DFT results

Compound & Symmetry & Theory & Result & expt. \\
\hline
tetragonal lanthanum dicarbide & I4/mmm, tetragonal & r2SCAN meta-GGA & volume 17.1 A^3/atom & volume = 16.95 Å³/atom (diffraction) \\
monoclinic Co1 S4 Ti2 & C2/m, monoclinic & r2SCAN meta-GGA & Co 3d PDOS per atom integrated over occupied states 7.7; mean energy of the filled cobalt 3d states measured from the Fermi level -2.14 eV; Ti 3d PDOS per atom integrated over occupied states 2.8; mean energy of the filled titanium 3d states measured from the Fermi level -3.43 eV; S 3p PDOS per atom integrated over occupied states 4.6; mean energy of the filled sulfur 3p states measured from the Fermi level -4.39 eV & - \\
orthorhombic Co6 Ge6 Mg1 & Immm, orthorhombic & r2SCAN meta-GGA & Re ε$_{r}$ at 633 nm wavelength 3.6; dielectric loss factor ε″ at 633 nm wavelength 14 & - \\
tetragonal Co4 Ir1 Ni4 & I4/mmm, tetragonal & r2SCAN meta-GGA & resistivity × MFP, worst axis 8.66 ×10⁻¹⁶ Ω m²; spin polarization of the current 57 % & - \\
orthorhombic Br2 Cu2 P8 Se3 & Pbcm, orthorhombic & r2SCAN+rVV10 & hole density-of-states effective mass 2.7 m0; N$_{v}$ at 300 K 1.1e+20 per cm³; energy spacing of the two uppermost valence bands 0.00 eV & - \\
triclinic C$_{34}$H$_{30}$N$_{4}$O$_{12}$ & P-1, triclinic & HSE06 hybrid DFT & calculated band gap 2.45 eV & - \\
tetragonal In1 Ru5 Si2 Y2 & P4/mbm, tetragonal & r2SCAN meta-GGA & imaginary part of the interband dielectric function at 0.5 eV 44; imaginary part of the interband dielectric function at 0.75 eV 24; imaginary part of the interband dielectric function at 1 eV 22; imaginary part of the interband dielectric function at 1.25 eV 16; imaginary part of the interband dielectric function at 1.5 eV 15; imaginary part of the interband dielectric function at 2 eV 14 & - \\
tetragonal Ba1 Ga2 Mg1 Ru1 & P4/mmm, tetragonal & r2SCAN meta-GGA & Re ε$_{r}$ at 633 nm wavelength 12; dielectric loss factor ε″ at 633 nm wavelength 9.7 & - \\
CaPt2Au3 & P6/mmm & r2SCAN meta-GGA & Ca 3d PDOS at E$_{F}$ (states/eV/Ca atom) 0.13; Pt 5d PDOS at E$_{F}$ (states/eV/Pt atom) 0.32; Au 5d PDOS at E$_{F}$ (states/eV/Au atom) 0.10 & - \\
rhombohedral O12 Pa1 Rb2 Te3 & R-3m, rhombohedral & r2SCAN meta-GGA & NN Te–O separation 1.94 angstrom; NN Pa–O separation 2.17 angstrom; NN Rb–O separation 3.17 angstrom & - \\
K4Pu3TiTe8 & R-3m & r2SCAN+rVV10 & VBM-referenced center of mass of the occupied Ti 3d partial DOS -1.65 eV; Te 5s PDOS per atom integrated over occupied states 1.7; VBM-referenced center of mass of the occupied Te 5s partial DOS -10.62 eV; Te 5p PDOS per atom integrated over occupied states 4.7; VBM-referenced center of mass of the occupied Te 5p partial DOS -2.22 eV & - \\
monoclinic Ga1 In1 Mg2 Zn1 & P2$_{1}$/m, monoclinic & r2SCAN meta-GGA & electric field gradient V$_{zz}$ at Zn 2.07 ×10²¹ V/m²; EFG asymmetry parameter η at the Zn site 0.44; Zn quadrupolar coupling constant C$_{Q}$ (absolute value) 6.11 MHz; maximum zinc nuclear quadrupole resonance (NQR) frequency 1.77 MHz; electric field gradient V$_{zz}$ at In 11.4 ×10²¹ V/m²; EFG asymmetry parameter η at the In site 0.53 & - \\